DFT results

- hexagonal ZrO in P-62m, Y substituting for Zr (6-fold site), 1 in every 18 substituted: DFT-r2SCAN lattice parameter a 5.323 Å, c 3.176 Å, mean distance between the dopant and its 6 nearest neighbours 2.321 Å, volume change per atom 0.934 %
- MgZrCo2 in Fm-3m, (110) surface, 6.5 Å film: r2SCAN+rVV10 WF 4.19 eV
- SrPd4Al8 in C2/m, Au substituting for Pd, 1 in every 8 substituted: DFT-HSE06 substitution energy E_sub 1.13 eV
- BaIn4Bi2 in P42/mnm: DFT-PBEsol calculated E_gap 0.00 eV
- Cs4RbCuSb2 in R-3m, neutral Cu-on-Sb antisite defect, 32-atom supercell, referenced to the pure elements: DFT-r2SCAN ΔEf 4.03 eV
- YTaO4 in Pmn21, (100) face, 8.9 Å thin film: DFT-HSE06 calculated minimum direct energy gap 4.648 eV [experiment: bulk YTaO4 (C2/c): band gap = 5.0 eV (transmittance)]
- PuRu2 in Fd-3m: BEEF-vdW (remark: doubtful) electronic density of states near the Fermi level (within about 0.4 eV) 2.186 states/eV per atom, spin polarization near the Fermi level 61.11 %, largest on-site spin moment 4.978 μB
- MoRu5Co in P3m1: optB88-vdW electronic density of states near the Fermi level (within about 0.4 eV) 0.995 states/eV per atom, spin polarization near the Fermi level -1.67 %, largest on-site spin moment 1.104 μB